Calculated properties

When the H_i^{×} defect in tetragonal LiYB4H16 (space group P-42m, tetragonal) (44-atom simulation cell) is calculated with r2SCAN+D3(BJ), the calculated widest gap near the Fermi level is 2.877 eV and the calculated gap between filled and empty levels is 2.877 eV.

When the V_F^{×} defect in triclinic AlSeO4F (space group P-1, triclinic) (28-atom simulation cell) is calculated with DFT-HSE06 (remark: doubtful: the cell, or its vacuum, may be too small for this result), the calculated widest gap near the Fermi level is 1.999 eV, the calculated gap between filled and empty levels is 1.999 eV and the largest spin moment on one atom is 0.313 μB.

We ran DFT-r2SCAN on trigonal Ca3Mg2Cu2P4 (space group P-3m1, trigonal) and found that its calculated widest gap near the Fermi level is 0.561 eV and its calculated gap between filled and empty levels is 0.561 eV.

We ran DD-PBE0 on the P_O defect in rhombohedral LiFeC2O6 (space group R-3, rhombohedral) (on 1 of 24 sublattice sites) (remark: not the ground state; doubtful) and found that its calculated widest gap near the Fermi level is 1.347 eV.

When the K_Cs defect (18-fold site) in monoclinic Cs2PdBi2 (space group C2/c, monoclinic) (on 1 of 12 sublattice sites) is calculated with DFT-HSE06, the calculated widest gap near the Fermi level is 1.018 eV and the calculated gap between filled and empty levels is 1.018 eV.

We ran TPSSh on the V_Se^{×} defect in trigonal W2SSeTe2 (space group P3m1, trigonal) (24-atom simulation cell) (remark: doubtful) and found that its calculated widest gap near the Fermi level is 0.249 eV and its calculated gap between filled and empty levels is 0.249 eV.

When the Sn_Ta defect in monoclinic LaTaO4 (space group P21/c, monoclinic) (x_Sn = 12.5%) is calculated with HISS, the calculated widest gap near the Fermi level is 3.122 eV, the calculated gap between filled and empty levels is 2.947 eV, the net spin moment of the cell is 1 μB and the largest spin moment on one atom is 0.835 μB.

When CuInAl4O8 (space group F-43m) is calculated with DFT-HSE06 (remark: doubtful), the calculated widest gap near the Fermi level is 1.626 eV.

We ran vdW-DF-cx on the Hg_Cu defect (site 1 of 2) in triclinic Cu2InAlS3Se (space group P1, triclinic) (on 1 of 8 sublattice sites) and found that its calculated widest gap near the Fermi level is 0.383 eV and its calculated gap between filled and empty levels is 0.000 eV.

When tetragonal MgCu2F8 (space group I422, tetragonal) is calculated with r2SCANh, the calculated widest gap near the Fermi level is 2.857 eV and the calculated gap between filled and empty levels is 2.857 eV.

When orthorhombic AlAsO4 (space group Cmmm, orthorhombic) is calculated with DFT-HSE06, the calculated widest gap near the Fermi level is 3.744 eV and the calculated gap between filled and empty levels is 3.744 eV.

When Rh substituting for V in alpha-V2O5 (space group Pmmn) (1 in 8) is calculated with DFT-PBEsol, the calculated widest gap near the Fermi level is 0.781 eV and the calculated gap between filled and empty levels is 0.781 eV. Experimentally, undoped V2O5 (orthorhombic layered (Pmmn)) has an optical gap of 2.3 eV (single crystal, 300 K, transmission EELS).

We ran vdW-DF3-opt2 on Pb2OClI (space group C2/m) and found that its calculated widest gap near the Fermi level is 1.897 eV and its calculated gap between filled and empty levels is 1.897 eV.

When a neutral H interstitial in In4AlP2Sb3 (space group P1) (30-atom cell) is calculated with SOGGA11, the calculated widest gap near the Fermi level is 0.275 eV and the calculated gap between filled and empty levels is 0.000 eV.

When the Y_Ta^{×} defect in orthorhombic YTaO4 (space group Pmn21, orthorhombic) (24-atom simulation cell) is calculated with r2SCAN+D3(BJ)-ATM, the calculated widest gap near the Fermi level is 2.814 eV and the calculated gap between filled and empty levels is 0.243 eV. In the lab, undoped YTaO4 (phase not stated) shows an optical gap of 5.1 eV (absorbance spectrum).

We ran DD-PBE0 on the As_S defect in monoclinic Li6S2Se (space group C2/m, monoclinic) (on 1 of 8 sublattice sites) and found that its calculated widest gap near the Fermi level is 2.603 eV, its calculated gap between filled and empty levels is 0.000 eV, its net spin moment of the cell is 1 μB and its largest spin moment on one atom is 0.345 μB.

When the Al_Cd defect (next to 1 S, 1 Se and 2 Te) in orthorhombic Cd4SSe2Te (space group Pma2, orthorhombic) (on 1 of 16 sublattice sites) is calculated with DFT-HSE06, the calculated widest gap near the Fermi level is 1.315 eV and the calculated gap between filled and empty levels is 0.000 eV.

We ran DFT-HSE06 on orthorhombic Cs2Ag2HfSe4 (space group C222, orthorhombic) and found that its calculated widest gap near the Fermi level is 2.736 eV and its calculated gap between filled and empty levels is 2.736 eV.

We ran AM05 on the V_As^{×} defect (5-fold site) in monoclinic CsMgInAs2 (space group C2/m, monoclinic) (30-atom simulation cell) and found that its calculated widest gap near the Fermi level is 0.769 eV and its calculated gap between filled and empty levels is 0.000 eV.

When akimotoite (MgSiO3) is calculated with DD-RSH-CAM, the calculated widest gap near the Fermi level is 10.43 eV and the calculated gap between filled and empty levels is 10.43 eV. Experiment gives MgSiO3 (enstatite, Pbca) a band gap of 8.8 eV (300 K, normal-incidence specular reflectance).

When monoclinic BaTeSe2 (space group C2/c, monoclinic) is calculated with DFT-r2SCAN, the calculated widest gap near the Fermi level is 0.671 eV and the calculated gap between filled and empty levels is 0.671 eV.

We ran B3PW91 on the Ti_Ba defect in hexagonal BaNiO3 (space group P63mc, hexagonal) (on 1 of 6 sublattice sites) and found that its calculated widest gap near the Fermi level is 1.578 eV, its calculated gap between filled and empty levels is 0.000 eV, its net spin moment of the cell is 2 μB and its largest spin moment on one atom is 0.706 μB.

We ran PBEsol+D3(BJ) on Ga2Te5 (space group I4/m) and found that its calculated widest gap near the Fermi level is 1.008 eV and its calculated gap between filled and empty levels is 1.008 eV. In experiments on Ga2Te5 (I4/m), the smallest direct gap is 1.36 eV (film, optical absorption corrected for scattering).

When the V_S^{×} defect (site 1 of 2) in triclinic ordered GeS0.375Se0.625 (space group P1, triclinic) (32-atom simulation cell) is calculated with DFT-HSE06, the calculated widest gap near the Fermi level is 0.871 eV and the calculated gap between filled and empty levels is 0.871 eV.